{"compound": "Co3 Ga5 Pt1", "space_group": "R3m", "method": "DFT-r2SCAN", "bulk modulus K [GPa]": 152}
{"compound": "Na1 Nb2 Rb1 Se4", "space_group": "P-3m1", "method": "r²SCAN+rVV10, without spin-orbit coupling, at 300 K", "electron density-of-states effective mass [m0]": 4.23, "hole DOS mass [m0]": 0.63}
{"compound": "CdInGaGeP4", "space_group": "I-4", "system": "temperature: 300", "method": "Boltzmann equation in PET-MAD, on a structure that the potential relaxed and DFT didn't", "coherence (tunnelling) conductivity normalised to total κL at 300 K (BTE, MLIP force constants) [%]": 0.42, "four-phonon scattering fraction for heat-carrying phonons at 300 K (BTE, MLIP) [%]": 11.3, "thermal-conductivity-weighted median phonon mean free path at 300 K from the BTE with a machine-learning interatomic potential [nm]": 354.4, "κ_lat (a axis, 300 K, MLIP-BTE) [W/mK]": 20.83, "lattice thermal conductivity along the b axis at 300 K from the Boltzmann transport equation with a machine-learning potential [W/mK]": 20.83, "lattice thermal conductivity along [001] at 300 K obtained by solving the BTE with MLIP force constants [W/mK]": 18.21}
{"compound": "WCo6Ga", "space_group": "Fm-3m", "method": "DFT-r2SCAN", "maximum on-site magnetic moment [Bohr magnetons]": 1.48, "volume magnetization μ0M [T]": 0.00, "absolute value of the spin polarization at EF [%]": 0.00, "energy of the lowest non-ferromagnetic order relative to the ferromagnetic state [meV per magnetic atom]": -19}
{"compound": "RuP₄ (ruthenium tetraphosphide)", "space_group": "P4₁2₁2", "system": "temperature: 300", "method": "Boltzmann equation in r²SCAN", "κl,avg (300 K, phonon BTE, r2SCAN) [W/mK]": 15.81, "r2SCAN BTE phonon thermal conductivity κph in the direction of poorest heat conduction at 300 K [W/mK]": 15.14, "κL anisotropy (max/min) at 300 K from the r²SCAN phonon BTE": 1.07, "average frequency-normalised phonon linewidth at 300 K (Boltzmann transport, r2SCAN) [%]": 0.45, "off-diagonal share of the lattice thermal conductivity at 300 K from r2SCAN Boltzmann transport [%]": 1.41}
{"compound": "Al7 Mg1 Ni6 Si2 Tb2", "space_group": "Cmmm", "method": "DFT-PBEsol", "average volume per atom [A^3/atom]": 14.7}
{"compound": "HfSiO₄ (hafnium(IV) silicate)", "space_group": "I4₁/amd", "system": "temperature: 300", "method": "DFT-r2SCAN", "highest principal lattice thermal conductivity (LTC) at 300 K from an r2SCAN phonon BTE calculation [W/mK]": 22.26, "average LTC at 300 K excluding isotope scattering, from r2SCAN Boltzmann transport calculations [W/mK]": 20.44, "four-phonon (4ph) share of scattering among the phonons responsible for heat transport at 300 K from the Peierls–Boltzmann equation in r2SCAN [%]": 3.2, "phonon MFP at 50% of cumulative κL at 300 K from the Boltzmann transport equation with r2SCAN [nm]": 88.5, "lattice thermal conductivity along the a axis at 300 K from the Boltzmann transport equation with r2SCAN [W/mK]": 19.32, "κL along b at 300 K (r2SCAN, phonon BTE) [W/mK]": 19.32, "observed": "thermal conductivity = 13.3 W/(m K) (polycrystal, 97.6% dense, 303 K, laser flash and hot disk)"}
{"compound": "Cr1 F6 Fe1", "space_group": "P312", "method": "r²SCAN+U", "energy relative to the most stable decomposition products [meV atom⁻¹]": 23}
{"compound": "BiPd3Te2", "space_group": "P63/mmc", "method": "r²SCAN+rVV10, from the Fermi surface", "average plasma frequency ωp [eV]": 5.07}
{"compound": "Cr1 O8 Tl1 V3", "space_group": "Cm", "method": "r²SCAN+U", "average volume per atom [A^3/atom]": 11.3}
{"compound": "Ca2 O5 W1", "space_group": "P2₁", "method": "r²SCAN+U", "density [g/cm³]": 5.52, "energy relative to the most stable decomposition products [meV atom⁻¹]": 38}
{"compound": "Mg4B6O13", "space_group": "I-43m", "system": "(110) surface", "method": "DFT-r2SCAN", "remark": "may be polar", "surface energy [J/m^2]": 1.90}